First-principles data

Within PBEsol, the (0001) face of elemental silver (Ag) [R-3m, rhombohedral] (7.1 Å slab) is found to have a surface energy σ of 0.96 J/m2. As measured, Ag (Fm-3m) has a mean surface energy of 1.12 J/m² (polycrystal).
Within PBE, a (11-20) film of InBP2 (~7 Å thick, indexed on the ordered crystal's axes, outermost P replaced by As) is found to have a mean nearest-neighbor separation of 2.125 Å, a distance between the outermost atomic planes of 6.735 Å and a distance from a substituent to the closest unsubstituted atom of the slab of 2.049 Å.
Within HSE06, a (11-20) film of vanadium monoselenide (VSe) (thickness: approx. 7 Å) (remark: not the ground state) is found to have a maximum atom-resolved spin moment of 2.550 μB.
Within HSE06, a sheet of pyrochroite H2MnO2 [P-3m1, trigonal] (3L) (remark: not the ground state) is found to have a total magnetic moment per atom of 1.00 μB per atom.
The (110) face of aluminum antimonide (AlSb) (10.9 Å slab) was studied in vdW-DF-C09, where its valence band maximum below the vacuum level equals 4.78 eV. As measured, the (110) surface of AlSb (F-43m) has an ionisation energy of 5.22 eV (single crystal, (110) face, 2e+17 carriers per cm³, 300 K, p-type, photoemission threshold).
The (100) surface of W2Mo3 [C2/m] (6.4 Å film) was studied in PBEsol, where its E_vac − EF equals 4.24 eV.
Within r²SCAN, the (010) face of Na2CoSnO4 [C2/m, monoclinic] (4.7 Å slab) is found to have a maximum atom-resolved spin moment of 2.541 μB.
Within PBE, Na2CO3 [C2/m] is found to have an effective mass of electrons of 0.62 m₀.
Within HSE06, the (010) face of disilicon dinitride oxide (Si2N2O) [Cmc2_1, orthorhombic] (5.5 Å slab) is found to have a calculated Eg of 4.05 eV.
Within PBE, the (001) face of bcc iron [Im-3m, cubic] (12.7 Å slab) is found to have a surface energy σ of 2.55 J/m2. Experimentally, Fe (δ, Im-3m) has a mean surface energy of 1.91 J/m² (at melting point, in argon, zero creep).
layered LCO was studied in r²SCAN, where its cell volume per atom equals 7.9 Å³/atom. Experimentally, it has a volume of 8.06 Å³/atom (diffraction).
W4S7Se [Pm, monoclinic] was studied in HSE06, where its calculated widest band gap in the vicinity of the Fermi level equals 1.412 eV and its calculated electronic gap between occupied and empty levels equals 1.412 eV.